First-principles data

compound	space group	method	remark	B/G	longitudinal wave velocity [km/s]	vt [km/s]	mean acoustic wave velocity [km/s]	Debye temperature [K]	minimum lattice thermal conductivity [W/m-K]	experiment
In2 La2 Sr1	#127	DFT (r2SCAN)	metallic, and in good metals electrons carry most of the heat	2.19	3.40	1.81	2.02	184	0.36	-
Co3 Mn5	#65	DFT (r2SCAN)	metallic, and in good metals electrons carry most of the heat	1.46	6.02	3.60	3.99	515	1.4	-
tungsten(IV) telluride (WTe2)	#12	r2SCAN+rVV10	metallic, and in good metals electrons carry most of the heat	1.81	2.81	1.58	1.76	176	0.37	WTe2 (Pmn21): Debye temperature 134 K (from the heat capacity)
Ag1 F6 Pd1	#2	DFT (r2SCAN)	-	2.34	3.32	1.73	1.94	244	0.67	-
Fe1 Nb4 Ta5	#123	DFT (r2SCAN)	metallic, and in good metals electrons carry most of the heat	3.74	4.46	1.98	2.23	257	0.70	-
Mg14CoMnO16	P4/mmm	r2SCAN+U	-	1.35	9.25	5.65	6.24	879	2.6	-
Al13 Ru4	#12	DFT (r2SCAN)	metallic, and in good metals electrons carry most of the heat	1.78	7.28	4.12	4.58	552	1.4	-
BaYAuSe3	Cmcm	r2SCAN+rVV10	-	2.05	3.57	1.94	2.17	217	0.47	-